Simulation summary

Crystal  Space group  Case  Method  Cell volume per atom [Å^3/atom]  experimental value
Cu2SnS3  Cm  +1% uniaxial strain along [100]  GGA-PBEsol  19.7  unstrained Cu2SnS3 (Cc): volume = 20.11 Å³/atom (diffraction)
HfZrO4  P-4m2  -  DFT-LDA  10.6  -
KLaTe2  R-3m  +1% uniaxial strain along [1-100]  MACE-MPA-0 (machine-learned potential)  40.2  unstrained KLaTe2 (R-3m): volume = 38.36 Å³/atom (diffraction)
SnMg2GeO6  R3  -  SevenNet-0 (machine-learned potential)  10.9  -